DFT results

crystal & symmetry & system & theory & remark & result & experiment \\
\hline
BeHgS$_4$Zn$_2$ & R3m & - & mBEEF & doubtful: it includes the strain energy of another functional's geometry & formation energy from the elements -0.7 eV atom⁻¹ & - \\
CHf$_2$N & Pmma & on the lattice of Nb2CN & PBEsol & - & electrical resistivity at 300 K 19 μΩ·cm & - \\
Sn2Ge2STe2Se & Pm & - & PET-MAD-S 1.6 (machine-learned potential) & doubtful: it includes the strain energy of another functional's geometry & formation energy from the elements -0.2 eV atom⁻¹ & - \\
GeHfP & P4/nmm & - & PBEsol & - & bulk elastic modulus 133 GPa & - \\
Ce2N2Se & P-3m1 & - & HSE06 & - & lowest Γ-point phonon frequency excluding acoustic modes (imaginary reported as negative) 118.6 cm-1 & - \\
CaHfN$_2$ & I4$_1$/amd & - & r2SCAN & - & formation energy from the elements -1.8 eV atom⁻¹ & - \\
GaB2N2P & I-4m2 & - & r2SCAN & doubtful & conduction-band effective mass 0.47 m₀ & - \\
NbMoRhAl5 & Pmm2 & - & r2SCAN & - & formation energy from the elements -0.4 eV atom⁻¹ & - \\
Al$_3$As$_2$Sb & Cmc2$_1$ & - & HSE06 & - & theoretical minimum direct band gap 1.878 eV & - \\
BeKSb & P$\bar{6}$m2 & - & PBEsol & - & lowest Γ-point phonon frequency excluding acoustic modes (imaginary reported as negative) 95.22 cm-1 & - \\
TlMgInCl6 & P312 & - & HSE06 & - & formation energy from the elements -1.5 eV atom⁻¹ & - \\
AsCaMg$_2$P & P3m1 & - & vdW-DF3-opt1 & - & cell volume per atom 22 Å^3/atom & - \\
Ba2MgS2Br2 & I4/mmm & +1% biaxial strain in the (100) plane & r2SCAN & - & static dielectric constant 14 & - \\
ordered CdMnSe$_{0.5}$Te$_{1.5}$ & P3m1 & - & PET-OMat-S (machine-learned potential) & not the ground state & formation energy from the elements -0.3 eV atom⁻¹ & - \\
PdSr$_2$ & I4/mcm & - & HSE06 & - & density of electronic states g(E) within roughly 0.2 eV on either side of the Fermi level 0.376 states/eV per atom & - \\
AsGeLa$_2$Pd$_2$ & P$\bar{6}$m2 & - & HSE06 & without LO-TO splitting & highest phonon wavenumber at q = 0 (without LO–TO splitting) 209 cm-1 & - \\
Al$_2$GaP$_3$ & I$\bar{4}$m2 & -2% biaxial strain in the (001) plane & LDA & - & theoretical minimum direct band gap 1.796 eV & - \\
GeIBr2 & C2/m & at 2 GPa & RS-DDH & - & theoretical energy gap 3.7 eV & - \\
AsLuO$_8$TaY & I$\bar{4}$m2 & - & r2SCAN & - & formation energy from the elements -3.0 eV atom⁻¹ & - \\
AlB2-type scandium diboride & - & -0.8% biaxial strain in the (0001) plane & HSE06 & - & cell volume per atom 10 Å^3/atom & unstrained ScB2 (P6/mmm): volume = 10.08 Å³/atom (diffraction) \\
LuScB2O6 & R-3 & -0.5% uniaxial strain along [0001] & CAM-B3LYP & - & lowest Γ-point phonon frequency excluding acoustic modes (imaginary reported as negative) 144.7 cm-1 & - \\
BaSiF$_6$ (barium silicofluoride) & R$\bar{3}$m & - & PET-MAD-S 1.6 (machine-learned potential) & - & lowest Γ-point phonon frequency excluding acoustic modes (imaginary reported as negative) -43.50 cm-1 & - \\
C40 chromium disilicide & - & -3.6% uniaxial strain along [0001] & PBE0-1/3 & - & theoretical energy gap 2.7 eV & unstrained CrSi2 (C40, P6222): band gap = 0.35 eV (thermal gap, resistivity and Hall effect) \\
Al$_3$Nb$_2$Ni & P6$_3$/mmc & - & HSE06 & - & density of electronic states g(E) within roughly 0.4 eV on either side of the Fermi level 0.319 states/eV per atom; Hill shear modulus 121.0 GPa; modulus of elasticity (Hill average) 293.3 GPa; elastic stiffness coefficient c$_{11}$ 327.1 GPa; elastic stiffness coefficient c$_{12}$ 72.43 GPa; elastic stiffness coefficient c$_{13}$ 99.56 GPa & - \\
NO$_2$TiY & I2$_1$2$_1$2$_1$ & - & optB88-vdW+U & - & cell volume per atom 12 Å^3/atom & - \\
Mo5Ru & P4/mmm & - & r²SCAN+SOC & - & cell volume per atom 15 Å^3/atom & - \\
N$_2$NbV & Pmm2 & 1 + 1 superlattice & r2SCAN & - & density of electronic states g(E) within roughly 0.4 eV on either side of the Fermi level 0.156 states/eV per atom & - \\
ZnSnF$_6$ (zinc hexafluorostannate) & R$\bar{3}$ & - & r2SCAN & - & cell volume per atom 13 Å^3/atom & volume = 13.55 Å³/atom (diffraction) \\
AsCaNZn & P4/nmm & on the lattice of CaNiAsN & LDA & - & density of electronic states g(E) within roughly 0.2 eV on either side of the Fermi level 0.240 states/eV per atom & - \\
RhSi (rhodium monosilicide) & P2$_1$3 & on the lattice of CoSi & TM & - & theoretical energy gap 0.0 eV & - \\
HfTiSi & I4/mmm & - & r2SCAN & - & cell volume per atom 17 Å^3/atom & - \\
Ba2InO3Br & P4/nmm & -1% biaxial strain in the (001) plane & SOGGA11-X & - & theoretical minimum direct band gap 5.822 eV & - \\